Benchmark for FeO (R-3m)

Lattice constant c. Experiment gives 7.547 Å (12 K, diffraction). Calculations give 8.172 Å with PBEsol.

Lattice constant a. Experiment gives 4.31 Å (NaCl type, rhombohedrally distorted). Calculations give 2.799 Å with PBEsol.

Volume. Measurements give 10.07 Å³/atom (8 K, diffraction), 10.05 Å³/atom (10 K, diffraction) and 10.04 Å³/atom (12 K, diffraction). Calculations give 9.237 Å³/atom with PBEsol and 9.9 Å³/atom with r2SCANh.